tetragonal Ag2 Al3 Cu1 W2 [P4mm, no. 99] / PBEsol / ΔH_f: 0.25 eV atom⁻¹
orthorhombic Ca4 Cd1 Pt4 Zn1 [Pmmm, no. 47], superlattice, 1/1 stacking / r²SCAN / V/N: 21.6 Å³ per atom
orthorhombic Bi1 Lu1 O2 Y1 [Cmme, no. 67], superlattice, 2/2 stacking / HSE06 / average DOS within approximately ±0.4 eV of the Fermi level: 0.078 states/eV per atom
rhombohedral Au1 Pd1 [R-3m, no. 166], superlattice, 4/4 stacking / r2SCAN-L / average DOS within approximately ±0.4 eV of the Fermi level: 0.835 states/eV per atom
Sc2Os3Co [R-3m] / PBEsol+DMFT / calculated bandgap: 0.00 eV
orthorhombic bismuth niobate [Cmc21, no. 36] / HSE06 / median photon energy of the optical transitions: 7.589 eV
trigonal Bi1 Cd1 Sb1 Zn2 [P3m1, no. 156], superlattice, 1/1 stacking / r²SCAN / ΔH_f: 0.04 eV atom⁻¹
PtAlIn [P4/nmm], 1 + 1 superlattice / HSE06 / calculated bandgap: 0.00 eV
tetragonal Ba2 O6 Ti1 Zr1 [P4mm, no. 99], superlattice, 2/2 stacking / MS-PBEl / electron effective mass m*: 0.74 m0
nickel(II) telluride, 2D slab, two stacked monolayers, same orientation, tellurium above deeper-lying tellurium / rVV10 / average DOS within approximately ±0.2 eV of the Fermi level: 0.860 states/eV per atom / interlayer binding energy E_b of the two sheets: 0.623 J m-2
monoclinic Au2 Cd2 Cu2 Pd1 [Pm, no. 6], superlattice, 2/2 stacking / PET-MAD-S 1.6 (machine-learned potential) / Hill shear modulus: 17.91 GPa / VRH Young's modulus: 50.78 GPa / Poisson's ratio (Hill): 0.417 / longitudinal wave speed c_L in a polycrystal: 3.274 km s⁻¹ / polycrystalline transverse sound velocity: 1.234 km s⁻¹ / θ_D from the mean sound velocity: 161.5 K
monoclinic Co2 Cu1 Ni2 Pt1 Si6 [Pm, no. 6], superlattice, 1/1 stacking / v2-sregTM / average DOS within approximately ±0.4 eV of the Fermi level: 0.462 states/eV per atom
hexagonal Ga1 Pt2 Zr1 [P63/mmc, no. 194] / mBEEF / calculated bandgap: 0.00 eV
tetragonal B1 Cu1 Hg2 Se4 [I-4, no. 82] / PBEsol / ΔH_f: -0.15 eV atom⁻¹
tetragonal Au1 In1 Pt2 [I4/mmm, no. 139] / SevenNet-l3i5 (machine-learned potential) / Hill shear modulus: 30.99 GPa / VRH Young's modulus: 87.86 GPa / C11: 201.9 GPa / C12: 153.9 GPa / C13: 167.6 GPa / C33: 226.5 GPa
rock-salt SrO [Fm-3m] / rSCAN / electron effective mass m*: 0.52 m0; vs experiment: electron mass 0.77 m_e (polaron, Hall mobility)
tetragonal In2 Mg4 Pt3 Rh3 [P4/mmm, no. 123], superlattice, 1/1 stacking / HSE12 (remark: doubtful) / average DOS within approximately ±0.4 eV of the Fermi level: 0.172 states/eV per atom
tetragonal Co6 Ni1 Pt1 [P4/mmm, no. 123], superlattice, 2/2 stacking / HSE06 / net magnetization: 1.56 μB per atom
tetragonal molybdenum monoarsenide [I41md, no. 109] / HSE12 / calculated bandgap: 0.00 eV
Zn2Cd2S2SeTe [C2], 1 + 1 superlattice / Stillinger-Weber (force field) / Hill shear modulus: 33.19 GPa / VRH Young's modulus: 85.25 GPa / maximum zone-centre vibrational frequency of the computational cell: 424.7 cm⁻¹ / Poisson's ratio (Hill): 0.284 / longitudinal wave speed c_L in a polycrystal: 4.609 km s⁻¹ / polycrystalline transverse sound velocity: 2.531 km s⁻¹
MoWPt2Pd2 [Pmm2], 1 + 1 superlattice / r²SCAN / average DOS within approximately ±0.4 eV of the Fermi level: 0.559 states/eV per atom
tetragonal Cr1 Ru3 Zn2 [P4/mmm, no. 123] / SCAN+rVV10 (remark: doubtful: it includes the strain energy of another functional's geometry) / ΔH_f: 0.09 eV atom⁻¹
Nb3Rh [Pm-3n] / PBEsol / V/N: 16.7 Å³ per atom; vs experiment: volume 16.73 Å³/atom (diffraction)
SnZnTe2 [P63mc] / HSE06 / calculated bandgap: 0.58 eV